GGA-PBEsol gives orthorhombic lithium indium diselenide ((010)-plane biaxial strain: -3%) a cell volume per atom of 25.3 Å^3/atom.

r²SCAN gives cubic LiTl<sub>2</sub>CrF<sub>6</sub> (space group Fm-3m) a net magnetization of 0.30 Bohr magnetons per atom.

PET-MAD-S 1.6 (machine-learned potential) gives tetragonal ordered Sc<sub>0.5</sub>In<sub>0.5</sub>N (space group P4/mmm) a bulk elastic modulus of 196 GPa.

PET-MAD-S 1.6 (machine-learned potential) predicts that body-centered tetragonal zinc oxide (+3% (001) biaxial strain, out-of-plane dimension fixed) has a strain energy per atom of 17.56 meV atom⁻¹ and an average in-plane stress (σ<sub>xx</sub> + σ<sub>yy</sub>)/2 (tensile > 0) of 7.237 GPa.

HSE06@PBE gives perovskite barium zirconium sulfide (space group Pnma) ((010)-plane biaxial strain: -3%) a theoretical band-gap energy of 1.88 eV. In the lab, unstrained BaZrS3 (perovskite, Pnma) shows a band gap of 1.73 eV (direct, UV-Vis and photoluminescence).

B3PW91 gives hexagonal ordered Sn<sub>0.5</sub>Ge<sub>0.5</sub> (space group P6<sub>3</sub>mc) ((11-20)-plane biaxial strain: +1.2%) a theoretical band-gap energy of 0.31 eV.

RPBE gives orthorhombic Li<sub>4</sub>TiS<sub>3</sub>O (space group Cmc2<sub>1</sub>) an orientationally averaged effective hole mass (harmonic average) of 1.083 m0.

r²SCAN+D4 predicts that rock-salt cadmium selenide (relaxed from Pnma) has a cell volume per atom of 22.7 Å^3/atom. In experiments on CdSe (P63mc), the volume is 28.05 Å³/atom (diffraction).

r²SCAN predicts that cubic ScPb<sub>2</sub>BiO<sub>6</sub> (space group Fm-3m) has a conduction-band effective mass of 0.43 m0.

optB88-vdW predicts that MoAs (space group P63/mmc) has a cell volume per atom of 16.4 Å^3/atom.

GGA-PBEsol predicts that FeCo2NiB2 (space group Cm) (+3.6% shear strain between [010] and [100]) has an average nearest-neighbor distance of 2.084 angstrom, a d<sub>min</sub>(B–first shell) of 2.067 angstrom and a longest B bond length in the first coordination shell of 2.148 angstrom.

LDA predicts that γ-Si3N4 (space group Fd-3m) (remark: doubtful: it includes the strain energy of another functional's geometry) has a heat of formation of -1.41 eV/atom. Experimentally, it has a formation enthalpy of -776 kJ/mol (powder, oxide melt drop solution calorimetry).

LDA predicts that tetragonal zirconium germanate (space group I-4m2) ((110)-plane biaxial strain: +1.5%) has a lowest ω<sub>opt</sub>(Γ) (< 0 if imaginary) of 158.2 cm^-1, an average high-frequency dielectric constant of 4.412 and a mean long-wavelength refractive index of 2.100.

EAM (force field) predicts that cubic Mo<sub>3</sub>Pd (space group Pm-3m) has a cell volume per atom of 17.1 Å^3/atom.

GGA-PBEsol gives tetragonal ordered W<sub>0.5</sub>Mo<sub>0.5</sub>Si<sub>2</sub> (space group I4<sub>1</sub>/amd) a heat of formation of -0.53 eV/atom.

PET-OMat-S (machine-learned potential) gives monoclinic K<sub>2</sub>Cu<sub>2</sub>Cl<sub>3</sub>Br<sub>3</sub> (space group Cm) a cell volume per atom of 27.9 Å^3/atom.

GGA-PBEsol gives a sheet of B2PN (+1.6% uniaxial strain along a shortest lattice vector) an electron affinity χ of 3.28 eV.

GGA-PBEsol gives In4AlGaAs2Sb4 (space group Cm) (-1% biaxial strain in the (010) plane) a lattice parameter along the a axis of 7.557 angstrom, a unit-cell parameter b of 13.38 angstrom, a lattice parameter c of 7.559 angstrom, a ρ<sub>calc</sub> of 5.508 g/cm^3, an average nearest-neighbor distance of 2.602 angstrom and a d<sub>min</sub>(Al–first shell) of 2.522 angstrom.

MACE-MPA-0 (machine-learned potential) gives cubic Ti<sub>3</sub>Zn (space group Pm-3m) (at the lattice parameters of Ti<sub>3</sub>Au) a speed of sound (longitudinal, polycrystalline) of 5.184 km s⁻¹, a polycrystalline shear wave velocity of 2.676 km s⁻¹ and a Debye characteristic temperature from elastic data of 348.1 K.

AM05 predicts that trigonal ordered Ga<sub>0.5</sub>Al<sub>0.5</sub>As (space group P3m1) (+2% (0001) biaxial strain, out-of-plane dimension fixed) has a lowest ω<sub>opt</sub>(Γ) (< 0 if imaginary) of 63.83 cm^-1.

PET-MAD-S 1.6 (machine-learned potential) predicts that orthorhombic Cs<sub>2</sub>PtI<sub>3</sub>F<sub>3</sub> (space group Fmm2) has a lowest ω<sub>opt</sub>(Γ) (< 0 if imaginary) of -29.82 cm^-1.

r²SCAN gives monoclinic sodium hydrogen selenate (space group P2<sub>1</sub>/c) (at the lattice parameters of NaHSO<sub>4</sub>) (remark: doubtful) an orientationally averaged effective hole mass (harmonic average) of 5.361 m0.

PET-OMat-S (machine-learned potential) predicts that CsCl-type GdCu (remark: without LO-TO splitting) has a highest-frequency Γ mode without LO–TO splitting of 119 cm^-1.

HSE06@PBE predicts that a sheet of MoSSe (+1% biaxial strain in its plane) has a theoretical lowest direct band-gap energy E<sub>dir</sub> of 2.173 eV.